Simulation summary

formula; space group; case; theory; remark; theoretical energy band gap [eV]; measured
InAl3N4; P3m1; +2% uniaxial strain along [0001]; GLLB-SC; -; 2.4; -
Mo5Al; Cmmm; on the lattice of Ta5Al; DFT (r2SCAN); -; 0.0; -
Hf₄Al₂CB; P3̄m1; -; hybrid DFT (HSE06); -; 0.0; -
SrCdO₂; P3₁21; -; DFT (r2SCAN); -; 1.9; -
GdNiAs; P63/mmc; on the lattice of LaNiAs; DFT (PBEsol); -; 0.0; -
NbMo₄; R3̄m; constrained to the VMo₄ lattice; HISS; -; 0.0; -
Rb₂ScCl₅; P4/mmm; constrained to the Cs₂ScCl₅ lattice; DFT-LDA; -; 3.4; -
Rb5InC2O6F2; Pm; -; HISS+SOC; -; 4.7; -
hexagonal lithium peroxide; -; -0.8% biaxial strain parallel to (0001); mBJ; -; 4.8; unstrained LiO (P63/mmc): optical gap = 3.0 eV (powder, 295 K, UV/Vis diffuse reflectance)
Cs₂RbAgF₄; Immm; -; TPSS; -; 2.4; -
ordered Hf₀.₅Ti₀.₅Se₁.₅S₀.₅; C2; -; rVV10; doubtful: the gap is so narrow that the bands may be crossed or inverted; 0.0; -
ordered Ga₂S₂Te₀.₅Se₀.₅; Imm2; -; hybrid DFT (HSE06); -; 3.1; -
ordered In₀.₅Ga₀.₅S₀.₂₅Se₀.₇₅; Pm; -3% biaxial strain parallel to (001); HSE06+D3(BJ); -; 1.9; -
ZrV₂C₂; Immm; constrained to the ZrTa₂C₂ lattice; PBEsol+DMFT; -; 0.0; -
Te₂Se; R3m; +1.2% biaxial strain parallel to (0001); GW (G₀W₀@HSE06); -; 0.7; -
Ag₂CdSnSeS₃; Pm; -; hybrid DFT (HSE06); doubtful: this method may have relaxed the cell to another structure than the given one; 0.4; -
CdI2-type hafnium diselenide; -; +1.5% shear, axes [11̄00] and [0001]; GLLB-SC; -; 1.2; unstrained HfSe2 (P-3m1): band gap = 1.31 eV (20 K, transmittance and thermoreflectance)
V5Ga; Cmmm; -; WC; -; 0.0; -
MgSnSiO₅; Cc; -; optB88-vdW; -; 3.3; -
Nb3Co4Zn; R-3m; -; hybrid DFT (HSE06); -; 0.0; -
GaAl3As4; R3m; -; SCAN0; -; 2.9; Ga0.25Al0.75As (alloy, F-43m): band gap = 2.0 eV (300 K, indirect, Schottky barrier photoresponse)
Ba2MgP2; Cmc21; -; hybrid DFT (HSE06); -; 1.6; -
Te₂AsPCl₂; Pm; -; rVV10; -; 0.6; -
ordered Ag₂Te₀.₂₅Se₀.₇₅; P1; -; DFT (r2SCAN); -; 0.0; -